DFT results

Na2LiTlCl4 [Cmcm] was studied in r2SCAN+rVV10, where its distance to the convex hull equals 27 meV/atom, its cohesion energy equals 3.32 eV atom⁻¹, its calculated density equals 3.52 g/cm^3 and its E_form (SOC) equals -1.858 eV atom⁻¹.

NaRuO(AsO₄) [C2/c, no. 15] was studied in r2SCAN shifted to the HSE06 gap, where its calculated absorption onset relative to the band gap equals 0.28 eV, its direct optical absorption onset E_onset at 10 μm⁻¹ equals 2.68 eV, its optical absorption coefficient for vertical transitions at a wavelength of 589 nm equals 0.00 per μm and its ideal solar cell efficiency for a 0.5 μm thick absorber with direct absorption only equals 12.1 %.

Within r2SCAN+rVV10, PbUTe₂O₈ [P2₁/c, no. 14] is found to have an energy offset between the first and second valence bands of 0.00 eV.

Within r2SCAN+rVV10, Ag₃PdBr₆Cl₂ [C2/m, no. 12] is found to have a ħω_p of 1.41 eV, an rms electron group velocity at E_F of 1.80 ×10⁵ m/s, a product of resistivity and mean free path of 50.8 ×10⁻¹⁶ Ω m², a min. plasma freq. of 0.94 eV, a largest principal plasma frequency of 1.99 eV and a ρλ product along the best axis of 28.4 ×10⁻¹⁶ Ω m².

Ti₄Ni₄Ge₇ [I4/mmm, no. 139] was studied in r²SCAN, where its CIELAB lightness L* equals 74, its color coordinate a* equals 2, its CIELAB yellow-blue coordinate b* equals 1 and its chroma in the CIE L*a*b* colour space equals 2.

Within r²SCAN, TbB₆ [Pm3̄m, no. 221] is found to have a minimum B–B interatomic distance of 1.63 Å and a first-neighbor distance r(Tb–B) of 3.00 Å.

Within r²SCAN, CaAgSeF [P4/nmm, no. 129] is found to have a distance to the convex hull of 21 meV/atom, a cohesion energy of 4.29 eV atom⁻¹ and a calculated density of 5.56 g/cm^3.

Within r²SCAN, CsVP2S7 [C2] is found to have a net magnetization of 0.00 μB/atom.

Within r²SCAN, Ho₃Os [Pnma, no. 62] is found to have a resistivity–mean free path product along the worst axis of 34.0 ×10⁻¹⁶ Ω m².

SrPdAuAl2 [P4/nmm] was studied in r²SCAN, where its single-crystal elastic constant C11 equals 136 GPa, its single-crystal elastic constant C12 equals 45.8 GPa, its single-crystal elastic constant C13 equals 70.6 GPa, its single-crystal elastic constant C33 equals 107 GPa, its single-crystal elastic constant C44 equals 32.3 GPa and its single-crystal elastic constant C66 equals 21.2 GPa.

TaMn₂FeC [P4/mmm, no. 123] was studied in r²SCAN, where its orbital-resolved DOS at E_F for Ta 5d (eV⁻¹ per Ta atom) equals 0.24, its orbital-resolved DOS at E_F for Mn 3d (eV⁻¹ per Mn atom) equals 0.53, its orbital-resolved DOS at E_F for Fe 3d (eV⁻¹ per Fe atom) equals 0.30 and its orbital-resolved DOS at E_F for C 2p (eV⁻¹ per C atom) equals 0.017.

Na3Dy3HfS8 [R-3m] was studied in r²SCAN, where its electron DOS effective mass equals 0.71 m_e, its N_C (300 K) equals 1.5e+19 cm⁻³, its energy difference between the first and second conduction bands equals 0.17 eV, its effective mass of holes equals 0.92 m_e, its m_h* (DOS) equals 2.2 m_e and its effective density of states for holes at T = 300 K equals 8e+19 cm⁻³.

K₃TbY₂S₆ [C2/m, no. 12] was studied in r2SCAN+rVV10 shifted to the HSE06 gap (remark: 4f levels left out), where its direct optical absorption onset E_onset at 1 μm⁻¹ equals 3.96 eV, its calculated absorption onset relative to the band gap equals 0.70 eV, its direct optical absorption onset E_onset at 10 μm⁻¹ equals 4.03 eV, its optical absorption coefficient for vertical transitions at a wavelength of 589 nm equals 0.00 per μm and its ideal solar cell efficiency for a 0.5 μm thick absorber with direct absorption only equals 0.0 %.

Within r2SCAN+U, Ni2CrTi3(PO4)6 [R3] is found to have a heat of formation of -2.57 eV atom⁻¹.

Within r2SCAN+rVV10, Cu₂Ga₂Te₃Se [C2, no. 5] is found to have an effective hole mass along a direction tilted 21° from the normal to the a–b plane of 0.31 m_e, a m*_h,b of 0.52 m_e and a hole mass 21° off the a-axis of 0.76 m_e.

K₄SmHo₃Se₈ [R3̄m, no. 166] was studied in r2SCAN+rVV10 shifted to the HSE06 gap, where its refractive index for 589 nm light polarised normal to the c axis equals 2.49 and its index of refraction for c-polarized light (589 nm) equals 2.31.

YPd4Ga2Al [R-3m] was studied in r²SCAN, where its heat of formation equals -0.81 eV atom⁻¹.

Rb₂AuBi [Cmcm, no. 63] was studied in r2SCAN+rVV10 shifted to the HSE06 gap, where its index of refraction for a-polarized light (589 nm) equals 3.48, its RI at 589 nm (along b) equals 5.21 and its index of refraction for c-polarized light (589 nm) equals 4.73.

Within r²SCAN, La₂Pt₃ [Fdd2, no. 43] is found to have a La 5d orbital occupancy per atom of 2.1, a mean energy of the filled lanthanum 5d states measured from the Fermi level of -2.91 eV, a La 4f orbital occupancy per atom of 0.2, a mean energy of the filled lanthanum 4f states measured from the Fermi level of -2.45 eV, a Pt 5d orbital occupancy per atom of 9.0 and a mean energy of the filled platinum 5d states measured from the Fermi level of -3.27 eV.

Within r2SCAN+rVV10, Cs2Ac2PaS6 [C2/m] is found to have an electron DOS effective mass of 2.2 m_e, a N_C (300 K) of 8.3e+19 cm⁻³, a separation between the lowest conduction band and the next one of the same spin of 0.00 eV, an E_CBM(opposite spin) − E_CBM of 0.08 eV, a m_h* (DOS) of 11 m_e and an effective density of states for holes at T = 300 K of 9.5e+20 cm⁻³.

Within r²SCAN, Ni₃Co₃S₈ [R3̄m, no. 166] is found to have a resistivity–mean free path product along the worst axis of 30.4 ×10⁻¹⁶ Ω m² and a spin polarisation of the current of -42 %.

MgZr₄Co₂In₄ [P2/m, no. 10] was studied in r²SCAN, where its ⟨q_Bader⟩(Mg) equals 1.30 e, its ⟨q_Bader⟩(Zr) equals 1.22 e, its ⟨q_Bader⟩(Co) equals -1.31 e and its ⟨q_Bader⟩(In) equals -0.89 e.

Within r²SCAN, AgAuZn5 [Imma] is found to have an average QTAIM atomic volume of Ag of 19.6 Å3, an average QTAIM atomic volume of Au of 20.9 Å3 and an average QTAIM atomic volume of Zn of 14.3 Å3.

Nd₃FeGaS₇ [P6₃, no. 173] was studied in r²SCAN, where its cell volume per atom equals 22.0 Å³/atom. In experiments on it, the volume is 21.49 Å³/atom (293 K, diffraction).